crystal & space group & case & functional & remark & result & observed \\
\hline
CrCo & R-3m, #166 & - & PBEsol & - & electronic density of states near the Fermi level (within about 0.2 eV) 1.238 states/eV per atom; avg. Fermi velocity v$_{F}$ 3.486 10⁵ m/s; relative energy E$_{rel}$ (reference: P4/mmm structure) 116.9 meV atom⁻¹ & - \\
cubic potassium chlorostannate & - & -1% (001) biaxial strain & r²SCAN & - & elastic strain energy 0.634 meV atom⁻¹; mean biaxial stress (tension positive) -0.265 GPa & - \\
BaAg$_{2}$SiS$_{3}$Se & Cmc2$_{1}$, #36 & - & HSE06 & - & E$_{f}$ -1.01 eV/atom & - \\
RuIrCo & P3m1, #156 & at 12 GPa & optB88-vdW & - & net magnetization 0.41 μB per atom & - \\
SbTeSe$_{4}$ & P2/m, #10 & - & r2SCAN+D3(BJ) & - & length of lattice vector a 6.607 Å; unit-cell parameter b 3.863 Å; c-axis length 6.755 Å; calculated density 5.824 g/cm3; ⟨d$_{NN}$⟩ 2.793 Å & - \\
Sr$_{5}$CaO$_{6}$ & C2/m, #12 & -2% (010) biaxial strain & PBEsol & - & average volume per atom 15.9 Å^3/atom & - \\
Rb$_{3}$Nb$_{2}$S$_{11}$ & C2/c, #15 & - & HSE06 & - & calculated lowest direct bandgap 2.396 eV & - \\
Hf$_{3}$ZrS$_{7}$Se & P3m1, #156 & - & rev-vdW-DF2 & - & average volume per atom 22.4 Å^3/atom & - \\
La2SnN2Se2 & I4/mmm & - & PET-OMat-S+D3(BJ) (machine-learned potential) & - & polycrystalline shear modulus in the Voigt-Reuss-Hill approximation 54.01 GPa; VRH Young's modulus 135.9 GPa; elastic stiffness coefficient c$_{11}$ 189.2 GPa; elastic stiffness coefficient c$_{12}$ 100.8 GPa; elastic stiffness coefficient c$_{13}$ 40.19 GPa; elastic stiffness coefficient c$_{33}$ 135.0 GPa & - \\
Sc$_{2}$Cu$_{2}$Al & P4/mbm, #127 & same cell size and shape as Sc$_{2}$Cu$_{2}$In & r²SCAN & doubtful & electronic density of states near the Fermi level (within about 0.2 eV) 0.716 states/eV per atom & - \\
C2HgN2Se2 & C2/m & at 2 GPa & r2SCAN+D3(BJ) & - & average volume per atom 19.3 Å^3/atom & - \\
Bi$_{2}$S$_{3}$O$_{10}$ & C2/c, #15 & - & PBEsol & doubtful & m$_{h}$* (harmonic average over directions) 4.148 m0 & - \\
NiCu$_{10}$Al$_{3}$ & P3m1, #156 & at 12 GPa & LDA & - & calculated band-gap energy 0.00 eV & - \\
Sc$_{4}$HfTaCo$_{6}$ & I4/mmm, #139 & - & r²SCAN & - & electronic density of states near the Fermi level (within about 0.4 eV) 0.387 states/eV per atom; spin polarization near the Fermi level 53.07 %; polycrystalline shear modulus in the Voigt-Reuss-Hill approximation 76.24 GPa; VRH Young's modulus 190.3 GPa; elastic stiffness coefficient c$_{11}$ 234.9 GPa; elastic stiffness coefficient c$_{12}$ 84.61 GPa & - \\
LaHI$_{2}$ & P6$_{3}$/mmc, #194 & - & PET-OMat-S+D3(BJ) (machine-learned potential) & - & softest optical mode frequency at q = 0 (negative if unstable) 19.07 cm⁻¹ & - \\
plutonium & I4/mmm, #139 & - & PBEsol & - & polycrystalline transverse sound velocity 1.135 km s⁻¹; elastic-constant Debye temperature T$_{D}$ 139.7 K & Pu (P21/m): Debye temperature 207 K (polycrystal, from elastic constants, resonant ultrasound spectroscopy); Pu (alpha, P21/m): transverse speed of sound 1.49 km/s (298 K) \\
Ge$_{4}$S$_{2}$SeTe & P4/mmm, #123 & - & PBEsol & - & reflectance at 589 nm 71.44 %; 589 nm refractive index 4.328; extinction coefficient κ (λ = 589 nm) 5.676; 193 nm refractive index 1.366; extinction coefficient κ (λ = 193 nm) 1.521 & - \\
Ti2Mo2C3N & R-3m & - & r²SCAN & - & E$_{f}$ -0.77 eV/atom & - \\
Ta$_{3}$Cr$_{5}$ & Cmmm, #65 & - & r²SCAN & - & electronic density of states near the Fermi level (within about 0.2 eV) 0.614 states/eV per atom & - \\
ordered Hf$_{0.5}$Zr$_{0.5}$Fe$_{2}$ & F-43m, #216 & uniaxial strain ε = -2% along [001] & r2SCAN+rVV10 & - & net magnetization 1.19 μB per atom & - \\
RhCu3Al6 & P3m1 & - & HSEsol & - & calculated band-gap energy 0.00 eV & - \\
PtPdHgIn & Pmmm & - & vdW-DF-cx & doubtful: it includes the strain energy of another functional's geometry & E$_{f}$ -0.41 eV/atom & - \\
tetragonal yttrium orthoniobate & - & +1% (001) biaxial strain & r²SCAN & - & length of lattice vector a 5.251 Å; c-axis length 10.91 Å; calculated density 5.427 g/cm3; ⟨d$_{NN}$⟩ 1.959 Å; minimum first-shell coordination distance d$_{min}$ of O 1.878 Å; longest O–neighbour distance in the first coordination sphere 1.878 Å & unstrained YNbO4 (fergusonite, tetragonal, I41/a): density 5.7 g/cm³ (natural mineral); unstrained YNbO4 (scheelite, I41/a): a = 5.16, c = 10.91 Å \\
MgZn2S2Se & I4mm & - & r²SCAN & - & E$_{f}$ -0.96 eV/atom & - \\
Mg3Cu4Ga & I4/mmm & - & PBEsol+D3(BJ) & - & electronic density of states near the Fermi level (within about 0.2 eV) 0.223 states/eV per atom & - \\
ordered W0.5Mo0.5AsBr & P3m1, #156 & +1% biaxial strain in the (0001) plane & DSH & - & calculated lowest direct bandgap 1.347 eV & - \\
InPbTe$_{2}$ & P4/mmm, #123 & - & HSE06 & doubtful & avg. Fermi velocity v$_{F}$ 7.043 10⁵ m/s & - \\
W$_{5}$Co & Cmmm, #65 & - & LDA & - & net magnetization 0.24 μB per atom & - \\
Cd3HgTe4 & Pmm2 & - & LDA & - & calculated band-gap energy 0.16 eV & Cd0.75Hg0.25Te (alloy, F-43m): optical gap 1.15 eV (film, electrodeposited as x = 0.72, annealed at 300 C with Hg loss, optical absorption) \\
Ru5Ni & Cmmm & - & SevenNet-0 (machine-learned potential) & without LO-TO splitting & highest-frequency Γ mode without LO–TO splitting 221 cm⁻¹ & - \\
Co3CuSn4 & P3m1 & - & HSE06 & - & electronic density of states near the Fermi level (within about 0.2 eV) 0.409 states/eV per atom; spin polarization near the Fermi level -18.90 %; maximum local spin moment 2.303 μB & - \\
CoCu$_{2}$Ni$_{2}$ & I4mm, #107 & - & HSE12 & - & electronic density of states near the Fermi level (within about 0.2 eV) 0.291 states/eV per atom; spin polarization near the Fermi level -37.92 %; maximum local spin moment 2.236 μB & - \\